Calculated properties

| crystal | symmetry | system | functional | remark | result | measured |
|---|---|---|---|---|---|---|
| PbCo2V | Fm-3m, cubic | - | PET-OMat-S (machine-learned potential) | - | G_VRH 33.80 GPa; Young's modulus E in the Hill approximation 94.01 GPa; c11 163.3 GPa; c12 133.2 GPa; c44 57.69 GPa; Poisson's ratio (Voigt–Reuss–Hill average) 0.391 | - |
| GeSi3O8 | C2, monoclinic | +0.8% uniaxial strain along [010] | GGA-PBEsol | - | hole effective mass (harmonic mean over directions) 2.419 m_e; strain energy E_s 0.191 meV per atom; uniaxial normal stress (compression negative) 0.365 GPa | - |
| B20 CoSi | P213 | +1.2% biaxial strain in the (001) plane | GFN1-xTB (tight binding) | - | volume per atom 11.7 Å^3/atom | - |
| HfSSe | P3m1, trigonal | +4.5% shear strain between [0001] and [1-100] | PBE+D3(BJ) | - | min. optical phonon freq. at Γ (imag. as negative) 107.0 cm^-1 | - |
| GaAlSb2 | P3m1 | - | r2SCAN+D4 | - | G_VRH 32.80 GPa; Young's modulus E in the Hill approximation 82.42 GPa; c11 104.2 GPa; c12 37.76 GPa; c13 24.84 GPa | - |
| MoWSi4 | P2, monoclinic | +2% biaxial strain in the (001) plane | GGA-PBEsol | - | strain energy E_s 16.45 meV per atom; mean in-plane stress (negative in compression) 9.687 GPa | - |
| Zr2PbSnO6 | Pmm2, orthorhombic | - | GGA-PBE | - | formation enthalpy -2.43 eV per atom | - |
| ditantalum pentoxide | Pmmn, orthorhombic | -0.75% uniaxial strain along [001] | GGA-PBEsol | - | unit cell dimension a 3.849 Å; unit-cell edge length b 13.02 Å; length of lattice vector c 3.838 Å; calculated density 7.631 g/cm³; mean nearest-neighbour (NN) spacing 1.933 Å; shortest Ta–neighbor distance in the first coordination shell 1.904 Å | unstrained Ta2O5 (phase not stated): density = 8.2 g/cm³ (given as specific gravity) |
| zincblende SiGe | - | +1.6% biaxial strain in the (110) plane, other dimensions held | Tersoff (force field) | - | strain energy E_s 7.014 meV per atom; mean in-plane stress (negative in compression) 3.187 GPa | - |
| Sn2CdMgO6 | R3, rhombohedral | - | HSE | - | calculated min. direct gap 3.310 eV | - |
| SnGe6Si | P3m1 | - | GGA-PBEsol | - | unit cell dimension a 4.060 Å; length of lattice vector c 13.34 Å; calculated density 5.082 g/cm³; mean nearest-neighbour (NN) spacing 2.469 Å; shortest Ge–neighbor distance in the first coordination shell 2.435 Å; first-shell Ge bond distance (max.) 2.563 Å | - |
| ZrHfN2 | P-3m1, trigonal | - | MACE-MPA-0 (machine-learned potential) | - | bulk elastic modulus 243 GPa | - |
| In6P3As2Sb | P-4m2, tetragonal | -1.2% uniaxial strain along [110] | GGA-PBEsol | - | volume per atom 27.7 Å^3/atom | - |
| AlGaO3 | R3m, rhombohedral | - | rSCAN | - | hole effective mass (harmonic mean over directions) 0.876 m_e | - |
| InB3Sb4 | R3m, rhombohedral | - | PET-OMat-S (machine-learned potential) | - | volume per atom 22.2 Å^3/atom | - |
| cadmium metastannate | R32, rhombohedral | +0.8% biaxial strain in the (11-20) plane | GGA-PBEsol | doubtful | hole effective mass (harmonic mean over directions) 1.597 m_e | - |
| face-centered cubic elemental tantalum | - | - | rSCAN | - | electronic density of states near the Fermi level (within about 0.2 eV) 1.104 states/eV per atom; average Fermi velocity 5.868 10⁵ m/s | - |
| NiCdCl4 | C2/m, monoclinic | - | PBE0 | - | calculated band gap E_g 5.11 eV | - |
| Sn2PbSrO6 | Amm2, orthorhombic | - | GGA-PBE | - | volume per atom 14.0 Å^3/atom | - |
| Cs2LiLuCl6 | R-3m | - | SevenNet-l3i5 (machine-learned potential) | - | c44 6.01 GPa; Poisson's ratio (Voigt–Reuss–Hill average) 0.303; polycrystalline longitudinal elastic wave velocity v_l 2.720 km/s; transverse acoustic velocity v_T in polycrystalline form 1.445 km/s; Θ_D (elastic) 154.5 K | - |
| HgCd2Mg2Te5 | R3m, rhombohedral | - | PET-MAD-S 1.6 (machine-learned potential) | - | G_VRH 10.05 GPa; Young's modulus E in the Hill approximation 27.64 GPa; c11 53.50 GPa; c12 29.88 GPa; c13 26.09 GPa; c33 59.17 GPa | - |
| corundum-type chromium sesquioxide | - | - | SCAN | doubtful | calculated min. direct gap 2.721 eV | Cr2O3 (corundum, R-3c): smallest direct gap = 3.2 eV (film, 300 K, UV-Vis-IR absorption) |
| MgBe2As2 | P-3m1 | - | vdW-DF-cx | doubtful | c44 21.69 GPa; Poisson's ratio (Voigt–Reuss–Hill average) 0.331; polycrystalline longitudinal elastic wave velocity v_l 6.772 km/s; transverse acoustic velocity v_T in polycrystalline form 3.407 km/s; Θ_D (elastic) 450.4 K | - |
| FeWB8 | C2/m, monoclinic | - | PET-OMat-S (machine-learned potential) | - | bulk elastic modulus 264 GPa | - |
| CuCs3F5 | P4/mbm, tetragonal | +3% uniaxial strain along [110] | GGA-PBE | - | volume per atom 24.3 Å^3/atom | - |
| Ta2CoPb3O9 | Cmm2, orthorhombic | - | PBE+U | - | calculated E_CBM − E_VBM over the mesh k-points only (may exceed the true E_g, taken as 0 if below 0.1 eV) 0.00 eV | - |
| VNb3TaN5 | Cm, monoclinic | -3.6% biaxial strain in the (001) plane | r²SCAN | - | unit cell dimension a 7.320 Å; unit-cell edge length b 2.814 Å; length of lattice vector c 10.06 Å; calculated density 9.717 g/cm³; mean nearest-neighbour (NN) spacing 2.113 Å; shortest Nb–neighbor distance in the first coordination shell 2.106 Å | - |
| zinc(II) sulfate | F-43m, cubic | - | HSE | - | calculated min. direct gap 6.471 eV | - |
| rocksalt barium monosulfide | Fm-3m, cubic | +1% uniaxial strain along [001] | PET-MAD-S 1.6 (machine-learned potential) | - | strain energy E_s 0.931 meV per atom; uniaxial normal stress (compression negative) 0.879 GPa | - |
| Al3Co | P4/mmm, tetragonal | +2.4% uniaxial strain along [100] | r²SCAN | - | volume per atom 13.9 Å^3/atom | - |
| CuPS2 | Pnma, orthorhombic | - | PBE+D3(BJ) | doubtful | length of lattice vector c 14.07 Å | - |
| TaLi2SbO6 | R3, rhombohedral | - | HSE06@PBE | - | calculated band gap E_g 4.99 eV | - |